Computed values

perovskite-type Rh3YB (Pm-3m, #221), (110) in-plane biaxial strain of +1.5%; PBEsol; volume per atom 14.5 Å³ per atom; vs experimental value: unstrained Rh3YB (Pm-3m): volume = 14.44 Å³/atom (diffraction)
IrZr2 (I4/mcm, #140), (001) in-plane biaxial strain of -0.5%; PET-MAD-S 1.6 (machine-learned potential); volume per atom 20.2 Å³ per atom
ZrHfSe4 (P4/mmm); PBE; volume per atom 23.7 Å³ per atom
Al2GaP3 (P3m1, #156); GFN1-xTB (tight binding); volume per atom 21.8 Å³ per atom
laitakarite (Bi4Se3) (R-3m), +2% biaxial strain in the (11-20) plane; PET-OMat-S+D3(BJ) (machine-learned potential); volume per atom 30.5 Å³ per atom; vs experimental value: unstrained Bi4Se3 (R-3m): volume = 30.08 Å³/atom (diffraction)
ordered AlSe0.75S0.25 (P3m1, #156); MACE-MPA-0+D3(BJ) (machine-learned potential); volume per atom 24.0 Å³ per atom
SnAlCu2 (P-6m2, #187); LDA; volume per atom 16.1 Å³ per atom
ordered Sn0.25Si0.625Ge0.125 (P3m1, #156), ε_[11-20] = -1%, uniaxial; PBE; volume per atom 24.3 Å³ per atom
Ti2HfSiO8 (C2/m, #12), (001) in-plane biaxial strain of +1%; MACE-MPA-0 (machine-learned potential); volume per atom 10.5 Å³ per atom
GaIn2Sb3 (C222, #21); PBE; volume per atom 34.3 Å³ per atom
Ni5PdFeMn (P4/mmm, #123), (001) in-plane biaxial strain of -1.5%; PET-OMat-S (machine-learned potential); volume per atom 11.6 Å³ per atom
CsPbI2Br (P4/mmm); revPBE+D3; volume per atom 47.8 Å³ per atom; vs experimental value: CsPbI2Br (P21/m): volume = 48.16 Å³/atom (295 K, diffraction)
WMoS2Se2 (Pm); GFN1-xTB (tight binding); volume per atom 18.2 Å³ per atom
ZnPdTaZr (P4mm, #99); MACE-MPA-0 (machine-learned potential); volume per atom 17.3 Å³ per atom
Al3Ga2InP6 (P31m, #157); PBE; volume per atom 21.8 Å³ per atom
AlGa2P3 (P63mc, #186); PET-OMat-S (machine-learned potential); volume per atom 20.9 Å³ per atom